Formula  Space group  Case  experimental value  Theory  Remark  Result
L10 AlTi  -  -  formation enthalpy -0.377 eV per atom  MS2  -  formation energy -0.42 eV atom⁻¹
Li2SrGa2  I4/mmm  -  -  SCAN  -  D(E) averaged from about 0.2 eV below to about 0.2 eV above EF 0.295 states/eV per atom
ZrMoSi4  Cmme  -  -  GGA-PBEsol  -  formation energy -0.50 eV atom⁻¹
CuAu-ordered InGaP2  P-4m2  +2% biaxial strain in the (001) plane, other dimensions held  InGaP2 (phase not stated): band gap 1.83 eV (p-type layer in tandem cell)  HSE06@PBE  -  computed energy gap 1.23 eV
MgO  Fm-3m  +3% biaxial strain in the (111) plane, other dimensions held  unstrained MgO (rocksalt, Fm-3m): highest zone-centre phonon 401 cm⁻¹ (powder, IR absorption)  LDA  without LO-TO splitting  highest optical phonon frequency at Γ 352 cm^-1
ZB InP  -  -  band gap 1.35 eV (cubic (-43m))  GW (G0W0@PBE)  -  computed smallest valence-to-conduction band gap at the same k-point 1.288 eV
tetragonal MgNaKF4  I4mm, tetragonal  -3.6% equibiaxial strain in (001), other strain components zero  -  GGA-PBEsol  doubtful  harmonic mean of the directional hole effective masses 3.725 m_e
trigonal VSnSeTe3  P3m1, trigonal  -  -  GGA-PBE  doubtful: it includes the strain energy of another functional's geometry  formation energy -0.13 eV atom⁻¹
cubic CuAg3I4  P-43m, cubic  under biaxial strain of +1.6% in the (110) plane  -  HSE03  doubtful: it includes the strain energy of another functional's geometry  E_strain 1.675 meV per atom
tetragonal CdKCsSe2  P-4m2, tetragonal  in the CsKMgSe2 lattice  -  vdW-DF-C09  -  computed energy gap 0.92 eV
orthorhombic TaScSr2O6  Pmm2, orthorhombic  -  -  GGA-PBE  without LO-TO splitting  highest optical phonon frequency at Γ 773 cm^-1
LiAgF2  R-3m  -1% uniaxial strain along [1-100]  -  MACE-MPA-0 (machine-learned potential)  -  E_strain 0.312 meV per atom; uniaxial normal stress (compression negative) -0.794 GPa
tetragonal ordered ZrGe0.5Si0.5O4  I-4, tetragonal  -  -  GGA-PBE  -  cell volume per atom 10.5 A^3/atom
orthorhombic ordered Hf0.75Ti0.25O2  Cmmm, orthorhombic  -  -  GW (G0W0@PBE)  -  computed smallest valence-to-conduction band gap at the same k-point 3.218 eV
tetragonal NbSe2F  P4/mmm, tetragonal  -  -  GGA-PBEsol  -  D(E) averaged from about 0.2 eV below to about 0.2 eV above EF 0.389 states/eV per atom; average electron speed at the Fermi level 5.693 10⁵ m/s; structural energy difference relative to the Amm2 form -29.33 meV per atom
hexagonal PdWGe  P-62m, hexagonal  -  -  PET-OMAD-S (machine-learned potential)  without LO-TO splitting  highest optical phonon frequency at Γ 295 cm^-1
rock-salt GaN  Fm-3m, cubic  uniaxial [111] strain of -0.8%  unstrained GaN (wurtzite, P63mc): band gap 3.5 eV  GGA-PBE  -  computed smallest valence-to-conduction band gap at the same k-point 2.376 eV
trigonal Co2Mn  P-3m1, trigonal  -  -  GGA-PBEsol  -  cell volume per atom 10.0 A^3/atom
GaInPSb  C2/m  -  -  GGA-PBEsol  -  mean bond length between the P site and its 8 nearest neighbours 2.932 Å
orthorhombic PbCaO2  Pmma, orthorhombic  -  -  MACE-MPA-0 (machine-learned potential)  -  cell volume per atom 17.1 A^3/atom
orthorhombic VTaO5  Cmmm, orthorhombic  -  -  revPBE  -  D(E) averaged from about 0.4 eV below to about 0.4 eV above EF 0.150 states/eV per atom
monoclinic GaInSc4N6  Pm, monoclinic  -  -  GGA-PBEsol  without LO-TO splitting  highest optical phonon frequency at Γ 648 cm^-1
tetragonal SnHf2Sr3O9  P4/mmm, tetragonal  -  -  SCAN  -  harmonic mean of the directional hole effective masses 1.341 m_e
orthorhombic ordered W0.25Mo0.75S2  Pmm2, orthorhombic  under 1.5 GPa  -  PBE+D3(BJ)  -  lattice constant a 3.136 Å; lattice parameter b 11.87 Å; unit cell dimension c 5.433 Å; crystal density 5.977 g/cc; mean nearest-neighbor separation 2.395 Å; min. S–1NN distance 2.394 Å